LuBaNa3Se4 [No. 215], [001] axis strained uniaxially by +0.5%
functional: HSE06@PBE
calculated Eg (direct): 3.423 eV

Ti2SrBaO6 [No. 25], [100] axis strained uniaxially by +2.25%
functional: PBEsol
calculated Eg (direct): 2.038 eV
lab value: Ti2SrBaO6 (alloy, Pm-3m): smallest direct gap 3.96 eV (film, optical transmittance)

GeSi3O8 [No. 5]
functional: LAK
calculated Eg (direct): 5.636 eV

Sr2ZrPbO6 [I4/m]
functional: LDA
calculated Eg (direct): 2.422 eV

hexagonal GaP
functional: PBE0@PBE
calculated Eg (direct): 2.827 eV
lab value: GaP (wurtzite, P63mc): band gap 2.13 eV (nanostructure, 4 K)

Zn3CdSeTe3 [No. 156], under 4.5 GPa pressure
functional: r2SCAN
calculated Eg (direct): 0.770 eV

In2AlN3 [No. 164]
functional: HSE06
calculated Eg (direct): 2.074 eV

BiCa6Na2SbO12 [No. 148]
functional: PBE+D3
calculated Eg (direct): 2.238 eV

Pb7S6Se [No. 12], [001] axis strained uniaxially by -1%
functional: r2SCAN
calculated Eg (direct): 0.656 eV

In4N3Cl3, sheet
functional: PBEsol
calculated Eg (direct): 1.011 eV

BiAlO3 [R32]
functional: optB86b-vdW
calculated Eg (direct): 1.301 eV

AlGaB2N4 [No. 8], (001) in-plane biaxial strain of -1.2%
functional: HSE06@PBE
calculated Eg (direct): 5.336 eV

Hg4MgS5 [No. 119], same cell size and shape as CdHg4S5
functional: B3LYP
calculated Eg (direct): 1.182 eV

GaAl4P4Sb [No. 8], (001) in-plane biaxial strain of -1.5%
functional: HSE06@PBE
calculated Eg (direct): 1.280 eV

GdFeO3-type ZrBaS3, (010) in-plane biaxial strain of +3%
functional: PBEsol
calculated Eg (direct): 0.948 eV
lab value: unstrained ZrBaS3 (Pnma): band gap 1.92 eV (single crystal, 295 K, band-to-band photoluminescence)

Cu2Ag2TeO6 [No. 12], same cell size and shape as Na2Cu2TeO6
functional: PBEsol+U
calculated Eg (direct): 0.770 eV

WN2 [P63/mmc]
functional: PBEsol
calculated Eg (direct): 1.753 eV

SnSiO4 [No. 14]
functional: GW (G0W0 from PBE)
calculated Eg (direct): 4.154 eV

Ga4Te2SeS [No. 156]
functional: PBE0
calculated Eg (direct): 1.798 eV

SiO2 [No. 33], [001] axis strained uniaxially by +1.2%
functional: HSE06
calculated Eg (direct): 7.458 eV
lab value: unstrained SiO2 (P42/mnm): optical gap 8.75 eV (single crystal, 290 K, optical absorption threshold)

TiZrSr2O6 [No. 123]
functional: r2SCAN
calculated Eg (direct): 2.832 eV

CoGa2O4 [Fd-3m], on the lattice of MnGa2O4
functional: PBEsol
remark: doubtful
calculated Eg (direct): 0.799 eV

PtHfS4 [No. 10], [001] axis strained uniaxially by -1.5%
functional: GW (G0W0 from PBE)
calculated Eg (direct): 1.510 eV

ScLaO3 [No. 156]
functional: PBE
calculated Eg (direct): 3.793 eV
lab value: ScLaO3 (Pnma): band gap 6.0 eV (onset of optical conductivity)

InAgAsCl [No. 156], (0001) in-plane biaxial strain of -1%
functional: PBEsol
calculated Eg (direct): 0.246 eV

Na6Cl5Br [No. 65], (010) in-plane biaxial strain of -1.5%
functional: PBE0@PBE
calculated Eg (direct): 6.896 eV

hexagonal GeSb4Te7 [No. 164], +6.75% [11-20]/[0001] shear strain
functional: HSE06@PBE
remark: doubtful: the step to a band edge, which was taken from another method's bands, may not hold here
calculated Eg (direct): 0.201 eV

h-BN [No. 194], +3.38% [11-20]/[1-100] shear strain
functional: HSE06
calculated Eg (direct): 4.781 eV
lab value: BN (hexagonal (layered), P63/mmc): smallest direct gap 6.42 eV (film, 300 K, photocurrent excitation spectroscopy)

TiHfSiGeTe8, 2D sheet
functional: revPBE
calculated Eg (direct): 0.601 eV

TiO2 [No. 225], same cell size and shape as HfO2
functional: optB88-vdW
calculated Eg (direct): 1.398 eV
lab value: unstrained TiO2 (anatase, I41/amd): smallest direct gap 3.5 eV

Al2InAs2Sb [No. 44]
functional: PBE+D3(BJ)
calculated Eg (direct): 0.584 eV

Zn4CdS5 [No. 156], (0001) in-plane biaxial strain of -1%
functional: mBJ
calculated Eg (direct): 2.723 eV
lab value: Zn4CdS5 (alloy, F-43m): band gap 3.25 eV (film, 190 nm, optical absorption)